First-principles data

Crystal, Space group, System, Method, Remark, Result, experimental value
Mg2Bi3SbO12, "Cmm2, no. 35", -, DFT-PBEsol, -, average volume per atom 12.4 Å³ per atom, -
PtPdSi2, "Pmc21, no. 26", -, PET-OMAD-S (machine-learned potential), -, Voigt–Reuss–Hill shear modulus 59.79 GPa; VRH Young's modulus 160.6 GPa, -
Ta2Si, -, "(101)-oriented film, about 10 Å thick, with Zr for the outermost Si", DFT-PBEsol, -, vacuum work function 3.73 eV, -
Sc2PtZn, "Fm-3m, no. 225", "(110) face, 6.9 Å film", DFT-PBEsol, -, surface energy per unit area 1.41 J/m^2, -
ordered Ge0.75Si0.25O2, "Cmmm, no. 65", "neutral Si-on-Ge antisite defect (SiGe) (site 1 of 2), 24-atom cell, from the pure elements", DFT-PBE, doubtful, formation energy E_f -2.60 eV, -
LiAlO2, P41212, "(001) surface, 4.7 Å film", DFT-PBE, -, ⟨dNN⟩ 1.739 Å; height difference between the highest and lowest nuclei in the film 3.352 Å; minimum interatomic distance 1.675 Å, -
Heusler VMn2Al, Fm-3m, "(110) surface, 8.1 Å film", DFT-PBEsol, doubtful, surface energy per unit area 2.74 J/m^2, -
LuGaO3, C2/m, -, MACE-MPA-0 (machine-learned potential), -, Voigt–Reuss–Hill shear modulus 59.21 GPa; VRH Young's modulus 154.6 GPa, -
wurtzite GaP, P63mc, "(11-20) surface, 3.9 Å film", HSE06@PBE, -, calculated energy gap 2.75 eV, "GaP (P63mc): band gap 2.19 eV (nanostructure, film, 10 K, photoluminescence excitation)"
Al5GaN6, "P31m, no. 157", "(10-10) face, 9.4 Å film", PBE+D3, -, conduction band minimum below the vacuum level 3.03 eV, -
orthorhombic PdS2, -, "Br at the S position (BrS), 1 in 16", SevenNet-l3i5 (machine-learned potential), doubtful: it includes the strain energy of another functional's geometry, substitutional energy 0.59 eV, -
ordered Sc0.25Al0.75N, "Cm, no. 8", "(010) face, 8.0 Å film", DFT-PBEsol, -, conduction band minimum below the vacuum level 2.49 eV, -
NaSn2As2, R-3m, -, DFT-PBE, -, heat of formation -0.26 eV per atom, -
Ni5CuAl6, "Cmmm, no. 65", "(010) face, 6.1 Å film", DFT-PBEsol, -, surface energy per unit area 1.78 J/m^2, -
TiRuV4W2O20, "Pm, no. 6", -, DFT-PBE, -, RuV2WO10–TiV2WO10 mixing energy (Pmn21 endmembers as reference) -1.597 meV per atom, -
FeNiTe2, P-3m1, "(11-20) surface, 7.8 Å film", DFT-PBE, doubtful: it includes the strain energy of another functional's geometry, surface energy per unit area 0.33 J/m^2, -
ordered Hf0.5Ti0.5SeTe, "P2/m, no. 10", -, PBE+D3(BJ), -, heat of formation -0.96 eV per atom, -
ordered Ba1.5Sr0.5ZrO4, "Amm2, no. 38", -, SevenNet-0 (machine-learned potential), -, heat of formation -3.08 eV per atom, -
YScInN3, "Imm2, no. 44", "(100) face, 10.0 Å film", PET-OMat-S (machine-learned potential), -, surface energy per unit area 1.97 J/m^2, -
B4 MgS, -, "neutral O in an interstitial position (O_i), under +1.6% of biaxial strain in the (0001) plane, 36-atom cell", DFT-PBEsol, -, largest displacement of a host atom 0.666 Å, -
CoCrS2Br2, "Pmm2, no. 25", -, DFT (LDA), -, average volume per atom 19.5 Å³ per atom, -
zinc-blende GaN, "F-43m, no. 216", -, PET-OMat-S (machine-learned potential), -, average volume per atom 11.8 Å³ per atom, GaN (P63mc): volume 11.52 Å³/atom (diffraction)
BaSi, "Cmcm, no. 63", "(100) face, 9.9 Å film", optB88-vdW, -, vacuum work function 1.38 eV, -
ordered Sc0.875In0.125N, "P2/m, no. 10", "Zr at the Sc position (ZrSc) (site 3 of 5), 14.3% Zr", DFT-PBE, -, lattice constant a 5.566 Å; lattice constant b 3.214 Å; c lattice constant 10.65 Å; ⟨d⟩ from the doped site to its 6 NNs 2.264 Å; relative change in volume per atom 0.564 %, -